First-principles data

DFT (PBEsol) run on MnP-type IrSi in Pnma finished: lattice constant a = 5.535 Å, b-axis length = 3.221 Å, c-axis length = 6.276 Å, density ρ = 13.08 g/cc, mean NN distance = 2.409 Å; vs expt.: a = 5.546 Å (powder, on the paper's own axes), density = 13.065 g/cm³ (X-ray)
DFT (r2SCAN) run on PdAuCuSn2 in P3m1 finished: lattice constant a = 4.419 Å, c-axis length = 5.577 Å, density ρ = 10.64 g/cc, mean NN distance = 2.685 Å
DFT (r2SCAN) run on HfZrPdZn in P4mm finished: lattice constant a = 3.353 Å, c-axis length = 6.486 Å, density ρ = 10.06 g/cc, mean NN distance = 2.825 Å
DFT (PBEsol) run on Ti₅Si in R32, rhombohedral finished: lattice constant a = 4.979 Å, c-axis length = 13.20 Å, density ρ = 4.701 g/cc, mean NN distance = 2.705 Å
DFT (r2SCAN) run on ordered Mg₀.₅Cd₀.₅S in Pmmn, orthorhombic finished: lattice constant a = 3.774 Å, b-axis length = 5.329 Å, c-axis length = 7.573 Å, density ρ = 4.380 g/cc, mean NN distance = 2.626 Å, avg. distance from S to its 6 NNs = 2.671 Å
DFT (r2SCAN) run on TiNiPd2 in P4/mmm, at 6 GPa finished: lattice constant a = 3.787 Å, c-axis length = 3.711 Å, density ρ = 9.965 g/cc, mean NN distance = 2.651 Å, minimum first-shell distance around Ni = 2.651 Å, distance from Ni to its farthest first-shell neighbor = 2.678 Å
DFT (r2SCAN) run on Pd₃Cu₅ in Cmmm, orthorhombic, uniaxial [001] strain of +2.4% finished: lattice constant a = 6.730 Å, b-axis length = 7.788 Å, c-axis length = 3.932 Å, density ρ = 10.27 g/cc, mean NN distance = 2.552 Å, minimum first-shell distance around Pd = 2.531 Å
DFT (r2SCAN) run on RbNaAl2Si2 in P4mm finished: lattice constant a = 4.165 Å, c-axis length = 8.672 Å, density ρ = 2.412 g/cc, mean NN distance = 2.796 Å
DFT (r2SCAN) run on BeCdSn₂P₄ in I4̄, tetragonal finished: lattice constant a = 5.637 Å, c-axis length = 11.35 Å, density ρ = 4.446 g/cc, mean NN distance = 2.335 Å
r²SCAN+D3(BJ) run on InGaS₃ in Cmc2₁, orthorhombic, +1.5% isotropic strain within the (010) plane finished: lattice constant a = 3.819 Å, b-axis length = 19.00 Å, c-axis length = 6.247 Å, density ρ = 4.113 g/cc, mean NN distance = 2.340 Å, minimum first-shell distance around Ga = 2.244 Å; vs expt.: InGaS3 (Cmc21): a = 3.811, b = 19.06, c = 6.194 Å (on the paper's own axes)
DFT (r2SCAN) run on hexagonal molybdenum monophosphide finished: lattice constant a = 3.235 Å, c-axis length = 3.181 Å, density ρ = 7.310 g/cc, mean NN distance = 2.453 Å, minimum first-shell distance around Mo = 2.453 Å, distance from Mo to its farthest first-shell neighbor = 2.453 Å; vs expt.: a = 3.226 Å (WC-type hexagonal, single crystal, 300 K, single-crystal X-ray diffraction), density = 7.2 g/cm³ (X-ray)
DFT (r2SCAN) run on HfZr₂TiN₄ in Pmm2, orthorhombic finished: lattice constant a = 3.177 Å, b-axis length = 4.503 Å, c-axis length = 6.359 Å, density ρ = 8.486 g/cc, mean NN distance = 2.214 Å
r²SCAN+D3(BJ) run on Zr₂SiAsTe₂ in P4̄m2, tetragonal, +0.75% isotropic strain within the (001) plane finished: lattice constant a = 3.756 Å, c-axis length = 9.877 Å, density ρ = 6.444 g/cc, mean NN distance = 2.809 Å, minimum first-shell distance around Zr = 2.791 Å, distance from Zr to its farthest first-shell neighbor = 2.979 Å
DFT (r2SCAN) run on Al₂CO (aluminium monoxycarbide) in P4̄m2, tetragonal finished: lattice constant a = 3.272 Å, c-axis length = 4.133 Å, density ρ = 3.075 g/cc, mean NN distance = 1.924 Å; vs expt.: Al2CO (wurtzite type, P63mc): density = 3.09 g/cm³ (X-ray density, x-ray diffraction)
DFT (r2SCAN) run on SrPdO₃ in C2/m, monoclinic finished: lattice constant a = 9.674 Å, b-axis length = 5.434 Å, c-axis length = 5.335 Å, density ρ = 5.920 g/cc, mean NN distance = 2.108 Å, conventional unit-cell parameter β = 104.4 deg
DFT (PBEsol) run on V₃Ti in Cmmm, orthorhombic finished: lattice constant a = 4.246 Å, b-axis length = 4.228 Å, c-axis length = 6.172 Å, density ρ = 6.016 g/cc, mean NN distance = 2.576 Å, avg. distance from Ti to its 8 NNs = 2.710 Å
DFT (r2SCAN) run on KRbAg₂O₄ in Amm2, orthorhombic, at 2.5 GPa finished: lattice constant a = 5.919 Å, b-axis length = 3.876 Å, c-axis length = 12.44 Å, density ρ = 4.703 g/cc, mean NN distance = 2.163 Å, minimum first-shell distance around O = 1.987 Å
hybrid DFT (HSE06) run on ordered Si₀.₁Ge₀.₉ in I4̄m2, tetragonal, uniaxial [110] strain of -0.8% finished: lattice constant a = 3.990 Å, c-axis length = 28.34 Å, density ρ = 5.019 g/cc, mean NN distance = 2.443 Å, minimum first-shell distance around Ge = 2.419 Å, distance from Ge to its farthest first-shell neighbor = 2.456 Å
DFT (r2SCAN) run on Sc2SeTe in C2/m finished: lattice constant a = 6.928 Å, b-axis length = 4.003 Å, c-axis length = 6.983 Å, density ρ = 5.388 g/cc, mean NN distance = 2.769 Å, avg. distance from Te to its 6 NNs = 2.997 Å
DFT (r2SCAN) run on orthorhombic LaYO3 in Pnma, at 9 GPa finished: lattice constant a = 6.003 Å, b-axis length = 8.314 Å, c-axis length = 5.790 Å, density ρ = 6.340 g/cc, mean NN distance = 2.237 Å, minimum first-shell distance around La = 2.328 Å; vs expt.: LaYO3 (orthorhombic perovskite, Pnma): a = 5.89, b = 6.086, c = 8.511 Å (Pbnm setting, on the paper's own axes)
DFT (r2SCAN) run on Sc₃Pd₂Cu in P4/mmm, tetragonal finished: lattice constant a = 3.288 Å, c-axis length = 9.755 Å, density ρ = 6.476 g/cc, mean NN distance = 2.827 Å
DFT (r2SCAN) run on BaPbLu4O8 in Amm2, +3% biaxial strain in the (001) plane finished: lattice constant a = 11.56 Å, b-axis length = 3.445 Å, c-axis length = 10.73 Å, density ρ = 9.116 g/cc, mean NN distance = 2.273 Å, minimum first-shell distance around Pb = 2.388 Å
DFT (r2SCAN) run on TiAu₅ in Cmmm, orthorhombic, at 5 GPa finished: lattice constant a = 4.161 Å, b-axis length = 12.30 Å, c-axis length = 3.935 Å, density ρ = 17.03 g/cc, mean NN distance = 2.804 Å, minimum first-shell distance around Ti = 2.800 Å
DFT (r2SCAN) run on Ti₃MoRu₂ in P4/mmm, tetragonal finished: lattice constant a = 3.079 Å, c-axis length = 9.398 Å, density ρ = 8.235 g/cc, mean NN distance = 2.672 Å, avg. distance from Ti to its 8 NNs = 2.682 Å
DFT (r2SCAN) run on ordered AlAs₀.₈Sb₀.₂ in Imm2, orthorhombic finished: lattice constant a = 4.086 Å, b-axis length = 20.44 Å, c-axis length = 5.768 Å, density ρ = 3.835 g/cc, mean NN distance = 2.478 Å
DFT (r2SCAN) run on Nb4Co3Ir in I4/mmm finished: lattice constant a = 5.587 Å, c-axis length = 7.406 Å, density ρ = 10.64 g/cc, mean NN distance = 2.707 Å, minimum first-shell distance around Co = 2.707 Å, distance from Co to its farthest first-shell neighbor = 2.794 Å
DFT (r2SCAN) run on In₅As₃SO₂ in Pmm2, orthorhombic, uniaxial [100] strain of +0.8% finished: lattice constant a = 3.998 Å, b-axis length = 12.55 Å, c-axis length = 5.778 Å, density ρ = 4.943 g/cc, mean NN distance = 2.323 Å, minimum first-shell distance around As = 2.577 Å
DFT (r2SCAN) run on NaAlSnSe₄ in I4̄, tetragonal finished: lattice constant a = 6.569 Å, c-axis length = 9.615 Å, density ρ = 3.879 g/cc, mean NN distance = 2.490 Å, avg. distance from Se to its 2 NNs = 2.469 Å
DFT (r2SCAN) run on CsLiS in P6̄m2, hexagonal finished: lattice constant a = 4.254 Å, c-axis length = 5.291 Å, density ρ = 3.442 g/cc, mean NN distance = 2.841 Å
DFT (r2SCAN) run on Ca2Mg3Pd2 in C2/m finished: lattice constant a = 10.58 Å, b-axis length = 4.293 Å, c-axis length = 7.675 Å, density ρ = 3.809 g/cc, mean NN distance = 2.826 Å, conventional unit-cell parameter β = 113.8 deg
DFT (r2SCAN) run on Ag₂CuAl in P4/mmm, tetragonal (remark: doubtful: the k-mesh, or the interpolation on it, may be too coarse) finished: lattice constant a = 4.046 Å, c-axis length = 3.697 Å, mean NN distance = 2.740 Å
hybrid DFT (HSE06) run on ScTaO4 in I-4m2 finished: lattice constant a = 3.915 Å, c-axis length = 10.28 Å, density ρ = 6.112 g/cc, mean NN distance = 1.986 Å